First-principles data

r2SCAN meta-GGA run on (10-1)-oriented NbCuTe2 surface [P2_1/m, No. 11] finished: non-dissociative H2O adsorption energy with the r2SCAN functional = -0.57 eV
r2SCAN meta-GGA run on Zn4Ta2O9 [P-3c1] finished: magnetization M = 0.00 Bohr magnetons per atom
r2SCAN meta-GGA run on TmScB2O6 [R-3, No. 148] (remark: 4f moments left out) finished: magnetization M = 0.00 Bohr magnetons per atom
r2SCAN meta-GGA run on Pd6GdNaO8 [Pm-3, No. 200] finished: volume per atom = 12.0 Å^3/atom
r2SCAN meta-GGA run on (10-14)-oriented Ca7MnZr8B16O48 surface [R-3, No. 148] finished: E_surf = 0.94 J/m²
RPBE run on (0001)-oriented Ir2La4Cl surface [R-3m, No. 166] (remark: on (0001), next to Ir and La) finished: dissociative adsorption barrier of gas-phase N2 (RPBE) = 1.04 eV, RPBE activation energy for N2* dissociation = 1.21 eV, DFT-RPBE transition state energy for dissociative chemisorption of N2 = 1.042 eV, E_ads(dissociated N2, adjacent fragments, RPBE) = -1.37 eV
r2SCAN+rVV10 run on Mg2TeO5 [Cmcm] finished: K0 = 135 GPa
r2SCAN+rVV10 run on GeS2 [P42/nmc] finished: volume per atom = 22.2 Å^3/atom [experiment: GeS2 (I-42d): volume = 22.88 Å³/atom (diffraction)]
r2SCAN meta-GGA run on Pd6MgSi4 [P-6m2, No. 187] finished: magnetization M = 0.00 Bohr magnetons per atom
r2SCAN meta-GGA run on AgSm3N [Pm-3m, No. 221] finished: formation enthalpy = -0.74 eV/atom
r2SCAN meta-GGA run on Ta3Sm2O8S2 [Pbam, No. 55] (remark: 4f moments left out) finished: largest local moment = 0.28 μB, saturation magnetization = 0.00 T, min(E_non-FM) − EFM = -114 meV per magnetic atom
r2SCAN+rVV10 run on (001)-oriented Zn4KAs2P surface [P4/mmm, No. 123] finished: CBM depth below vacuum (semi-local functional) = 1.79 eV, semi-local DFT ionization potential (IP) = 2.02 eV
r2SCAN meta-GGA run on (0001)-oriented InZn16Y2 surface [R3m, No. 160] (remark: on the YZn3 side of (0001), C next to Y, H to Y and Zn) finished: r2SCAN activation energy for dissociation of adsorbed CH4 = 1.37 eV, dissociative adsorption barrier of gas-phase CH4 (r2SCAN) = 1.179 eV, CH4 dissociation TS energy (r2SCAN) = 1.18 eV
r2SCAN+rVV10 run on RuSb3O7 [C2, No. 5] (remark: the magnetic order is undecided) finished: magnetization M = 0.09 Bohr magnetons per atom
r2SCAN+D4 run on Li2TeO3 (lithium tellurite) [C2/c, No. 15] finished: elastic shear modulus = 21 GPa, elastic modulus = 50 GPa
r2SCAN meta-GGA run on CuPtNa [Imma, No. 74] finished: volume per atom = 16.2 Å^3/atom
the study of doping limits (r2SCAN+rVV10, against HSE06's band edges) run on Ge3Te2Se [P3m1, No. 156] finished: n-type dopability limit below the conduction-band minimum (CBM) = 0.67 eV, p-type Fermi-level pinning energy above the valence-band maximum = -0.48 eV, lower of the n-type and p-type doping limits = -0.48 eV
r2SCAN meta-GGA run on GeSiS4 [P2_1/c, No. 14] finished: formation enthalpy = -0.58 eV/atom
r2SCAN+rVV10 run on CaAg2Te2 [P-3m1] finished: crystallographic density Dx = 6.28 g/cc, E_hull (compound itself excluded from the hull) = 23 meV atom⁻¹, energy of cohesion = 3.51 eV/atom
the study of doping limits (r2SCAN, against HSE06's band edges) run on Sn2Al10O19 [Cmc2_1, No. 36] finished: n-type dopability limit below the conduction-band minimum (CBM) = 2.05 eV, p-type Fermi-level pinning energy above the valence-band maximum = 1.65 eV
r2SCAN meta-GGA run on Ti4AgN2 [Cmcm] finished: elastic shear modulus = 103 GPa, elastic modulus = 261 GPa
r2SCAN+rVV10 run on PtHgCs2Br6 [I4/mmm, No. 139] finished: formation enthalpy = -1.12 eV/atom
band alignment in G0W0 (on r2SCAN's bands) run on (001)-oriented MgKSb surface [P4/nmm, No. 129] finished: E_vac − E_VBM at the G0W0 level = 3.16 eV, E_vac − E_CBM (G0W0, most stable face) = 0.69 eV
r2SCAN meta-GGA run on Be3Co4Ta [P4/mmm, No. 123] finished: formation enthalpy = -0.20 eV/atom
r2SCAN+rVV10 run on BaPd2Ga [Pnma], (120) surface finished: E_surf = 0.85 J/m²
the study of doping limits (r2SCAN, against HSE06's band edges) run on delafossite ScAgO2 [R-3m, No. 166] finished: n-type dopability limit below the conduction-band minimum (CBM) = 1.15 eV
r2SCAN+rVV10 run on InCd2AgSe4 [I-42m, No. 121] finished: computed smallest valence-to-conduction band separation at the same k-point = 0.64 eV
HSE06 hybrid DFT run on CaSbO3 [P2_1/c, No. 14] finished: computed smallest valence-to-conduction band separation at the same k-point = 3.15 eV, crystallographic density Dx = 5.25 g/cc, E_hull (compound itself excluded from the hull) = 153 meV atom⁻¹
r2SCAN meta-GGA run on Mn (manganese) [I-43m, No. 217] finished: largest local moment = 3.93 μB, saturation magnetization = 0.30 T, modulus of the electron spin polarization P(EF) = 14 % [experiment: ordered moment = 0.5 μB (α, for Mn, neutron diffraction)]
r2SCAN meta-GGA run on (11-21)-oriented Ga3Pd2La surface [P6/mmm, No. 191] finished: vacuum work function = 3.84 eV
HSE06 hybrid DFT run on Mg8NiAl15O32 [R-3m] finished: computed energy gap = 2.43 eV
r2SCAN+rVV10 run on ZrAg4Te4 [P2/m, No. 10] finished: formation enthalpy = -0.32 eV/atom